Computed values

When a (101̄3)-oriented HfS surface [#194] is calculated with r²SCAN, the work function Φ is 4.14 eV.
When WRb₂OF₆ [#8] is calculated with r2SCAN+U+rVV10, the heat of formation is -2.92 eV atom⁻¹.
When Nb₂Au₃Cu₃Se₈ [#160] (temperature: 300) is calculated with r²SCAN, the largest principal value of the r2SCAN BTE lattice thermal conductivity tensor at 300 K is 0.60 W/(m K), the r2SCAN-BTE orientationally averaged lattice thermal conductivity at 300 K in the isotopically pure limit is 0.54 W/(m K), the 4-phonon to total scattering rate ratio for heat-carrying modes (phonon BTE, r2SCAN, 300 K) is 34.2 %, the phonon MFP at 50% of cumulative κL at 300 K from the Boltzmann transport equation with r2SCAN is 13.4 nm, the aa component of the lattice thermal conductivity tensor at 300 K (BTE with r2SCAN force constants) is 0.50 W/(m K) and the BTE-calculated b-direction phonon thermal conductivity κph at 300 K in r2SCAN is 0.50 W/(m K).
When Zn₂CdO₃ [#44] is calculated with r²SCAN, the heat of formation is -1.45 eV atom⁻¹.
We ran Boltzmann equation in r2SCAN on orthorhombic-I ZrO2 [Pbca] and found that its fractional contribution of intermode tunnelling to κph at T = 300 K from the phonon Boltzmann equation in r2SCAN is 6.04 %, its max-to-min anisotropy ratio of the phonon thermal conductivity at 300 K from r²SCAN BTE calculations is 1.25, its lowest directional κL at 300 K (r2SCAN, phonon BTE) is 9.39 W/(m K), its mean relative phonon linewidth at 300 K (BTE, r2SCAN) is 1.66 %, its BTE-calculated mean phonon thermal conductivity κph at 300 K using the r²SCAN functional is 10.87 W/(m K) and its average lattice thermal conductivity at 300 K for a grain size of 20 nm (r2SCAN) is 4.5 W/(m K). Measurements on ZrO2 (phase not stated) find a thermal conductivity of 2.1 W/(m K) (ceramic, 298 K).
We ran r2SCAN+U on VFeO₃ [#33] and found that its calculated energy band gap is 0.51 eV.
We ran r2SCAN+rVV10 on C₁₈H₅ [#10] and found that its heat of formation is 0.00 eV atom⁻¹.
We ran phonons alone in r2SCAN, at 300 K on TiSc₄N₄ [#87] and found that its r2SCAN electron mean free path at 300 K, including any spin-orbit correction is 7.8 nm and its resistivity due to electron-phonon scattering at 300 K is 30.54 μΩ·cm.
When NbInO₃ [#227] is calculated with r²SCAN, the heat of formation is -2.29 eV atom⁻¹.
When Sr2Mg2As3 [C2/m] is calculated with r2SCAN+rVV10, the bulk modulus B0 is 51 GPa.
When Co₂Cr₃SiN [#227] is calculated with GGA-PBEsol, the ρ is 7.52 g/cc, the energy above the lowest-energy combination of other phases is -20 meV/atom and the DOS at the Fermi level is 1.09 per eV per atom.
We ran r2SCAN+rVV10 on Rh₄TiSc₃AsTe₃ [#6] and found that its volume is 17.9 Å³ per atom.
We ran HSE06 on MoW₃S₈ [#187] and found that its calculated smallest direct band-gap energy Eg,dir is 1.87 eV and its calculated Eg (with SOC) is 1.28 eV. In experiments on Mo0.25W0.75S2 (alloy, P63/mmc), the band gap is 2.27 eV (1 layer, 300 K, scanning tunnelling spectroscopy) and the optical gap is 1.9 eV (1 layer, reflectance contrast at room temperature).
When CdLuF₅ [#15] is calculated with PBE0, the ε∞ is 2.09, the lowest optical phonon frequency at Γ is -30 1/cm and the highest Γ-point phonon frequency including LO–TO splitting is 578 1/cm.
We ran r²SCAN on ThRu4As10P2 [Pmmm] and found that its phonon MFP at 50% of cumulative κL at 300 K from the Boltzmann transport equation with r2SCAN is 15.6 nm, its r2SCAN-BTE orientationally averaged lattice thermal conductivity at 300 K in the isotopically pure limit is 3.92 W/(m K) and its 4-phonon to total scattering rate ratio for heat-carrying modes (phonon BTE, r2SCAN, 300 K) is 4.5 %.
When MoYB₄ [#55] is calculated with Boltzmann equation in the hybrid HSE06, the coherence (tunnelling) conductivity normalised to total κL at 300 K (HSE06 + BTE) is 0.57 %, the κL,max/κL,min at 300 K (HSE06, BTE) is 1.22, the HSE06-BTE phonon thermal conductivity at 300 K, minimised over all directions is 44.70 W/(m K), the average fractional linewidth Γ/ω at T = 300 K from the HSE06 phonon BTE is 0.36 %, the mean phonon thermal conductivity at 300 K from Boltzmann transport with the HSE06 hybrid functional is 49.28 W/(m K) and the average lattice thermal conductivity at 300 K for a grain size of 20 nm (HSE06) is 6.1 W/(m K).
When VKTeO₆ [#9] (temperature: 300) is calculated with Boltzmann equation in PET-MAD, on a structure that the potential relaxed and DFT didn't, the direction-averaged lattice thermal conductivity at 300 K from the phonon BTE with a machine-learning interatomic potential is 1.38 W/(m K), the largest principal value of the lattice thermal conductivity tensor at 300 K (machine learning interatomic potential, phonon BTE) is 1.49 W/(m K), the lattice contribution to the thermal conductivity at 300 K, minimized over direction (Boltzmann equation, ML interatomic potential) is 1.25 W/(m K), the max-to-min anisotropy ratio of the phonon thermal conductivity at 300 K from BTE calculations with a machine-learned force field is 1.19, the isotopically pure mean κL at 300 K (MLIP, BTE) is 1.38 W/(m K) and the mean frequency-normalised phonon linewidth at 300 K from MLIP-based Boltzmann transport is 4.68 %.
When a (111̄)-oriented PdNi₃Si₄ surface [#6] (nonmagnetic calculation) is calculated with r²SCAN, the γ_surf is 1.64 J m⁻².
When TiSeS [#216] is calculated with r2SCAN+rVV10, the modulus of rigidity is 30 GPa and the Young's modulus is 77 GPa.
When SnGeSe₂ [#31] is calculated with rev-vdW-DF2, the heat of formation is -0.35 eV atom⁻¹.
When AlSbO₄ [#109] is calculated with r²SCAN, the largest principal value of the r2SCAN BTE lattice thermal conductivity tensor at 300 K is 31.66 W/(m K) and the ratio of lattice thermal conductivity to coefficient of linear thermal expansion at 300 K (r2SCAN) is 6.39 MW/m.
When Bi2O3 [P-421c] is calculated with r2SCAN, of the electrons alone, at long wavelengths, the birefringence Δn is 0.027 and the refraction index is 2.391. When Bi2O3 (α (bismite), P21/c) is measured, the refractive index is 2.42 (at 589 nm).
When HfZr3Tl2C2 [P3m1] is calculated with r²SCAN, the ρ is 10.01 g/cc, the energy above the lowest-energy combination of other phases is 0 meV/atom, the atomisation energy per atom is 6.10 eV atom⁻¹ and the DOS at the Fermi level is 0.25 per eV per atom.
When Al₃Fe₂Te₂ [#10] (double counting: fixed, bands: r2scan, kelvin: 600, wavelength: 5000) is calculated with r2SCAN+DMFT at 600 K with no U on the anions and a fixed double counting, the paramagnetic gap from the DMFT optics calculation is 0.0 eV, the 5000 nm optical reflectivity within DMFT is 69 %, the DMFT-calculated linear absorption coefficient for 5000 nm light is 16.4 per μm, the conductivity spectral weight from 0 to 0.5 eV in DMFT, normalised to its band-theory value is 62 %, the solar absorptance αs of a planar surface (DMFT) is 67 % and the DMFT-calculated visible light transmission (VLT) through a 10 nm metal layer is 53 %.